DFT results

IrSe2 (P-3m1, trigonal), +2.4% biaxial strain in the (0001) plane by PBE+D3(BJ) => a-axis lattice constant 3.767 Å, length of lattice vector c 4.882 Å, volumetric mass density 9.694 g/cc, average nearest-neighbor distance ⟨dNN⟩ 2.507 Å, shortest Ir nearest-neighbour distance 2.507 Å, maximum first-shell bond length around iridium 2.507 Å
FeI3O9 (P6_3, hexagonal) by DFT-PBE (remark: not the ground state) => a-axis lattice constant 9.335 Å, length of lattice vector c 5.410 Å, volumetric mass density 4.722 g/cc, average nearest-neighbor distance ⟨dNN⟩ 1.852 Å, shortest O nearest-neighbour distance 1.802 Å, maximum first-shell bond length around oxygen 2.041 Å; vs measured: FeI3O9 (phase not stated): density = 4.8 g/cm³ (293 K)
CoNi2Si6 (Immm) by DFT (LDA) => a-axis lattice constant 3.760 Å, length of lattice vector b 5.322 Å, length of lattice vector c 11.26 Å, volumetric mass density 5.084 g/cc, average nearest-neighbor distance ⟨dNN⟩ 2.290 Å, shortest Co nearest-neighbour distance 2.283 Å
FeB-type YNi (Pnma) by DFT-PBE => a-axis lattice constant 7.154 Å, length of lattice vector b 4.124 Å, length of lattice vector c 5.492 Å, volumetric mass density 6.050 g/cc, average nearest-neighbor distance ⟨dNN⟩ 2.702 Å, shortest Y nearest-neighbour distance 2.885 Å; vs measured: a = 7.156, b = 4.124, c = 5.515 Å (diffraction, on the paper's own axes)
Nb3WNi4Si4 (Pm, monoclinic), -0.8% biaxial strain in the (001) plane by DFT-PBEsol => a-axis lattice constant 6.097 Å, length of lattice vector b 3.601 Å, length of lattice vector c 7.060 Å, volumetric mass density 8.675 g/cc, average nearest-neighbor distance ⟨dNN⟩ 2.379 Å, shortest Nb nearest-neighbour distance 2.608 Å
PbSi3CGe3 (R3m, rhombohedral), at 3 GPa by DFT (r2SCAN) => a-axis lattice constant 7.537 Å, length of lattice vector c 9.468 Å, volumetric mass density 5.577 g/cc, average nearest-neighbor distance ⟨dNN⟩ 2.176 Å, shortest Si nearest-neighbour distance 1.991 Å, maximum first-shell bond length around silicon 1.991 Å
CuBi (P63/mmc), +1.2% uniaxial strain along [1-100] by DFT-PBEsol => a-axis lattice constant 4.376 Å, length of lattice vector c 5.079 Å, volumetric mass density 10.85 g/cc, average nearest-neighbor distance ⟨dNN⟩ 2.677 Å, shortest Cu nearest-neighbour distance 2.539 Å, maximum first-shell bond length around copper 2.821 Å
Hf3Ti6Fe4As (P6_3/mmc, hexagonal) by DFT-PBE => a-axis lattice constant 8.154 Å, length of lattice vector c 7.878 Å
Lu6V6Cu16Al (I4/mmm, tetragonal) by DFT-PBE => a-axis lattice constant 8.652 Å, length of lattice vector c 12.27 Å
ordered Sn0.5Ge0.25Si0.25 (P-4m2, tetragonal), +1% uniaxial strain along [110] by DFT (r2SCAN) => a-axis lattice constant 4.312 Å, length of lattice vector c 6.035 Å, volumetric mass density 5.005 g/cc, average nearest-neighbor distance ⟨dNN⟩ 2.624 Å, shortest Si nearest-neighbour distance 2.617 Å, maximum first-shell bond length around silicon 2.617 Å
ordered PbS0.5Se0.5 (P4/mmm, tetragonal), -2% uniaxial strain along [001] by DFT-PBEsol => a-axis lattice constant 4.257 Å, length of lattice vector c 5.884 Å, volumetric mass density 8.183 g/cc, average nearest-neighbor distance ⟨dNN⟩ 2.942 Å, shortest S nearest-neighbour distance 2.942 Å, maximum first-shell bond length around sulfur 3.010 Å
Ta2S5 (C2/m), at 1 GPa by DFT-PBEsol => a-axis lattice constant 14.79 Å, length of lattice vector b 4.694 Å, length of lattice vector c 4.914 Å, volumetric mass density 5.084 g/cc, average nearest-neighbor distance ⟨dNN⟩ 2.277 Å, shortest Ta nearest-neighbour distance 2.181 Å